Computed values

According to PBEsol, Pt3RhCu2Al6 [I4mm, No. 107] (+2% biaxial strain in the (001) plane, other dimensions held) (remark: without LO-TO splitting) has a top zone-centre optical mode of 327 cm^-1. At the LDA level, CoPt8 [I4/mmm, No. 139] (+1.5% biaxial strain in the (001) plane) shows a net spin moment of 0.42 μB per atom. At the PBEsol level, Li2CaPbBr6 [R3, No. 146] shows a theoretical minimum vertical band gap of 3.691 eV. At the PET-OMat-S (machine-learned potential) level, Sc3VP4 [P3m1] shows a formation energy from the elements of -1.21 eV atom⁻¹. At the DD-r²SCANH level, SrCaNBr [R-3m, No. 166] shows a theoretical minimum vertical band gap of 4.021 eV. At the vdW-DF3-opt2 level, BaLaAu4 [Cmmm, No. 65] shows a V/N of 26.0 Å³ per atom. At the rev-vdW-DF2 level, R-niobium pentoxide [C2/m, No. 12] shows a V/N of 14.2 Å³ per atom. In the lab, it shows a volume of 14.64 Å³/atom (diffraction). According to MACE-MPA-0 (machine-learned potential), RhNiIn2 [P4/mmm, No. 123] has a maximum zone-centre vibrational frequency of the computational cell of 205.6 cm^-1. According to r²SCAN, Cu2AlGaO4 [P-3m1, No. 164] (1 + 1 superlattice) (remark: doubtful: two programs disagree under PBEsol) has a κph ∥ c at 300 K of 50.47 W/(m·K). At the HSE06 level, TiTa2C2 [Immm] shows a near-Fermi-level density of states (DOS, window half-width ≈ 0.2 eV) of 0.325 states/eV per atom, a VRH shear modulus G of 131.6 GPa, a Hill-averaged Young's modulus of 333.7 GPa, a polycrystalline Poisson's ratio ν (Hill average) of 0.268, a longitudinal wave velocity of the polycrystalline aggregate of 6.025 km/s and a transverse sound velocity vt of the polycrystalline aggregate of 3.394 km/s. At the mTASK level, BaSrCrTaO6 [F-43m, No. 216] (at 8 GPa) (remark: not the ground state) shows a max. atomic spin moment ms of 3.000 Bohr magnetons. At the PBEsol level, KSrAs [F-43m, No. 216] shows a c44 of 10.93 GPa, a polycrystalline Poisson's ratio ν (Hill average) of 0.284, a longitudinal wave velocity of the polycrystalline aggregate of 3.762 km/s, a transverse sound velocity vt of the polycrystalline aggregate of 2.066 km/s and a ΘD (elastic) of 209.5 K.